DFT results

Al6SbP2As3 [P31m] by DFT (PBEsol) → a 6.942 angstrom, c lattice constant 6.586 angstrom, mass density 3.445 g/cm³, mean nearest-neighbor separation 2.426 angstrom, minimum nearest-neighbour distance 2.372 angstrom
2H-GaS, nanosheet, 2-layer stack by r2SCAN meta-GGA → calculated bandgap 2.40 eV [experiment: GaS (hexagonal layered, P63/mmc): optical gap = 3.02 eV (few layers, film, 2 layers, UV-visible absorption spectroscopy)]
WMo3S4Te4 [Pm], substitutional P on the S site (site 3 of 4), 25% P substitution by PBE+D3(BJ) (remark: doubtful: the average over energy may be far from the value at the Fermi level itself, and can even change the other way) → electronic density of states near the Fermi level (within about 0.4 eV) 0.347 states/eV per atom
chalcopyrite AgGaS2(110), 5.9 Å thin film by DFT-LDA → ionization energy 6.20 eV
Na2AgAuTeSe [Pmm2] by DFT (PBEsol) → volume 22.9 Å³/atom
MgZn4SSe4 [R3m] by DFT (PBEsol) → a 3.976 angstrom, c lattice constant 49.06 angstrom
Co3NiCu2(100) [C2/m], 4.1 Å thin film by DFT-LDA → workfunction 5.16 eV
Nb4C3N2 [C2/m] by DFT (PBE) → volume 12.7 Å³/atom